DFT results

DFT-PBEsol predicts that rock-salt strontium monotelluride in Fm-3m has a bulk elastic modulus of 36 GPa. Experimentally, SrTe (Fm-3m) has a bulk modulus of 40 GPa (powder, high-pressure X-ray diffraction).
DFT-PBE predicts that rock-salt LaSe in Fm-3m has a bulk elastic modulus of 69 GPa. Experimentally, it has a bulk modulus of 74 GPa.
PET-OMat-S (machine-learned potential) gives titanium niobium silicide (TiNb2Si6) in C222 a bulk elastic modulus of 161 GPa.
MEAM (force field) predicts that Mn3Co3Ni4 in P4mm has a bulk elastic modulus of 178 GPa.